tetragonal RbAgO [I4/mmm] was studied in DFT-PBE, where its volume equals 26 Å3/atom. When it is measured, the volume is 23.74 Å³/atom (diffraction).
orthorhombic ScTaNb₂Mn₂ [Imm2] (-2% biaxial strain in the (001) plane) was studied in DFT-PBEsol, where its volume equals 16 Å3/atom.
monoclinic Fe₃NiAs₈ [P2/m] was studied in DFT-PBE, where its volume equals 16 Å3/atom.
FeZn13 [C2/m] (-0.8% biaxial strain in the (001) plane) was studied in PET-OMAD-S (machine-learned potential), where its volume equals 14 Å3/atom. Experimentally, unstrained FeZn13 (C2/m) has a volume of 14.66 Å³/atom (293 K, diffraction).
Within PET-OMat-S (machine-learned potential), tetragonal GeAlAsSe [P4/mmm] is found to have a volume of 20 Å3/atom.
Within DFT-PBE, monoclinic HfZr₂TiO₈ [Pm] (+2.4% uniaxial strain along [100]) is found to have a volume of 20 Å3/atom.
Ge2Sb2Se5 [P-3m1] was studied in DFT (LDA), where its volume equals 24 Å3/atom.
Within DFT (r2SCAN), η-Hf₃N₂ [R3̄m] (-2% biaxial strain in the (0001) plane) is found to have a volume of 13 Å3/atom.